formula; symmetry; case; method; calculated energy gap [eV]; observed
HfSnS4; P-4m2, No. 115; -; SCAN; 0.0; -
EuGeN2; P3m1, No. 156; -1% biaxial strain in the (0001) plane; PBEsol; 0.0; -
MgCdZnO3; P3m1, No. 156; -; GW (G0W0@PBEsol); 2.4; -
Zn6MoWN8; Pm, No. 6; +1.5% biaxial strain in the (010) plane; LAK; 2.7; -
Mg2ZnO3; Immm; +1.5% biaxial strain in the (001) plane; PBE; 2.8; -
GeSi7; Pmm2, No. 25; -; HSE06; 1.1; -
AgTaO3; R-3c; +0.75% uniaxial strain along [0001]; revTPSS; 1.8; -
RbKH4N2; Pm, No. 6; +1.5% uniaxial strain along [100]; PBEsol; 2.3; -
Cd2Si2As3I3; Cm, No. 8; -; LDA; 0.0; -
TiW2NbSi4; Pmm2; +1.6% uniaxial strain along [100]; revTPSS; 0.0; -
B20 CoGe; P213; -; HSEsol; 0.0; band gap 0 eV (metallic, no gap)
Al4PAs3; R3m; -; LDA; 1.3; -
In2AsP; P3m1, No. 156; +2% biaxial strain in the (0001) plane; B3PW91; 0.9; -
Ta2Re2SeTe7; P3m1, No. 156; -; LDA; 0.0; -
Al3P2As; Imm2; -; r2SCANh+D4; 2.3; -
baddeleyite-type TiO2; -; +3% biaxial strain in the (100) plane; HSE06; 3.7; unstrained TiO2 (phase not stated): band gap 3.0 eV (298 K)